In the lab, Au (fcc, Fm-3m) shows a work function of 5.22 eV (293 K, photoelectric). r²SCAN predicts that the (331) facet of Au (gold) has a work function of 5.0 eV.
r²SCAN gives cubic TiV2Al (F-43m) a largest atomic moment of 2.02 μB, a magnetisation of 0.02 T and a size of the spin polarisation at Fermi level of 30 %.
r²SCAN+rVV10 predicts that trigonal ScCr3Te6 (P-31c) has a volume of 27 Å³/atom.
r²SCAN gives orthorhombic Li3LaAs2 (Pbcn) a volume of 20 Å³/atom.
r²SCAN predicts that rhombohedral InSnO3 (R-3) has a volume of 15 Å³/atom.
r²SCAN predicts that the (111) surface of NiTh3N2 (Cmcm) (no spin) has a surface energy of 1.2 J/m2.
Experiment gives MgGa2 (P63/mmc) a volume of 19.01 Å³/atom (diffraction). r²SCAN predicts that orthorhombic MgGa2 (Immm) (spin-restricted) has a volume of 18 Å³/atom.
r²SCAN+rVV10 gives monoclinic La2Yb2Te5 (P21/m) (remark: the magnetic order is undecided) a net magnetic moment of 0.0 μB/atom.
PBEsol predicts that hexagonal Sc2Co3Si (P63/mmc) has a shear modulus of 88 GPa and a Young's modulus of 225 GPa.
r²SCAN+U predicts that triclinic CuSiF6 (cupric hexafluorosilicate) (P-1) has a shear modulus of 26 GPa and a Young's modulus of 65 GPa.
r²SCAN predicts that monoclinic CaCSbF (C2/m) has a calculated band gap of 0.0 eV.
In experiments on TiF2 (Fm-3m), the volume is 11.42 Å³/atom (diffraction). r²SCAN gives TiF2 (P42/mnm) a volume of 13 Å³/atom.
r²SCAN gives triclinic Sc3In3(NO3)2F16 (P-1) a net magnetic moment of 0.0 μB/atom.
r²SCAN gives tetragonal Zr4TaN4 (I4/m) a formation energy of -1.7 eV/atom.
r²SCAN predicts that Ga2SiO3 (P21) has a formation energy of -2.0 eV/atom.
HSE06 gives tetragonal Bi3O2SeSCl (I4mm) a calculated band gap of 1.3 eV.
PBEsol predicts that VNiGe (Pnma) has a density of 7.99 g/cm³, an energy above competing phases of -1 meV/atom and a states at Fermi level of 0.91 per eV per atom.
When Bi2Se3 (R-3m) is measured, the volume is 28.38 Å³/atom (diffraction). r²SCAN+rVV10 gives monoclinic Bi2Se3 (bismuth triselenide) (P21/c) a volume of 30 Å³/atom.
r²SCAN gives the (001) facet of tetragonal NbB (niobium monoboride) (I41/amd) a surface energy of 3.5 J/m2.
r²SCAN gives orthorhombic V3In2Sn5 (Fmm2) a largest atomic moment of 2.25 μB, a magnetisation of 0.00 T, a size of the spin polarisation at Fermi level of 0.00 % and a lead of parallel spins over the best other order of -68 meV per magnetic atom.
r²SCAN gives triclinic YScB2O6 (P-1) a Young's modulus of 250 GPa.
r²SCAN+rVV10 predicts that triclinic SbSe3 (P-1) has a density of 5.21 g/cm³, an energy above competing phases of 24 meV/atom and a cohesive energy of 2.88 eV/atom.
the relaxation of a second structure type (r²SCAN) predicts that rutile MnF2 (P42/mnm) has a calculated change of the functional's gap to the fluorite form of 0.46 eV and a change of volume to the fluorite form of -12.1 %.
r²SCAN+rVV10 gives orthorhombic RbCuS (Cmcm) a calculated band gap of 1.8 eV.